Crystal & Symmetry & System & Theory & Result & measured \\
\hline
Ca(OH)2·H2O & P2_1/m, No. 11 & - & r2SCAN+rVV10 & crystallographic density Dx 2.05 g cm⁻³; energy relative to competing phases 1 meV/atom; E_coh 4.19 eV atom⁻¹ & - \\
calcite-type AlBO3 & - & - & GGA-PBEsol & Debye velocity vD 6.89 km s⁻¹; maximum speed of sound in any direction 11.91 km s⁻¹; min. single-crystal sound speed (all directions) 5.40 km s⁻¹; polycrystalline acoustic impedance 38.1 MRayl; minimum lattice thermal conductivity at 300 K (Cahill model) 1.84 W m⁻¹ K⁻¹ & - \\
KAuTe & P63/mmc & - & PBE+D3 & crystallographic density Dx 6.63 g cm⁻³; N(EF) 0.03 per eV per atom & - \\
V9Si6N2 & P312, No. 149 & without spin polarization & r²SCAN & volume 12.1 Å^3/atom & - \\
Li4CaAs2 & R-3m, No. 166 & - & r²SCAN & volume 17.9 Å^3/atom & - \\
KBa2NbO5 & C2, No. 5 & - & r²SCAN & crystallographic density Dx 5.00 g cm⁻³; E_coh 5.71 eV atom⁻¹ & - \\
CrSb3O6 & Ima2, No. 46 & - & r2SCAN+U & volume 16.6 Å^3/atom & - \\
ScNi4Be & Cmmm, No. 65 & - & r²SCAN & magnetization M 0.00 μB per atom & - \\
Mn3SnB & Pm-3m, No. 221 & - & r²SCAN & magnetization M 2.05 μB per atom & - \\
Gd2Pt2Cu3Zn5 & R3m & - & r2SCAN+rVV10 & magnetization M 0.01 μB per atom & - \\
Ti2NbB6 & P6/mmm, No. 191 & - & GGA-PBE & crystallographic density Dx 5.32 g cm⁻³; energy relative to competing phases 1 meV/atom; E_coh 7.08 eV atom⁻¹; N(EF) 0.24 per eV per atom & - \\
Ni9Cu3Ga4 & Pm-3m, No. 221 & - & r²SCAN & crystallographic density Dx 9.19 g cm⁻³; energy relative to competing phases 25 meV/atom; E_coh 4.29 eV atom⁻¹; N(EF) 0.64 per eV per atom & - \\
chalcopyrite CdGeP2 & - & - & HSEsol & computed band gap 1.77 eV & band gap = 1.72 eV \\
UMgCoIr5 & P4/mmm, No. 123 & - & GGA-PBE & volume 15.3 Å^3/atom & - \\
Cd3O2Cl2 & P2_1/c, No. 14 & - & r²SCAN & computed minimum direct band gap 1.96 eV & - \\
YbNiSn & Pnma, No. 62 & - & GGA-PBEsol & Hubbard-I f-to-conduction-band excitation energy 6.0 eV & - \\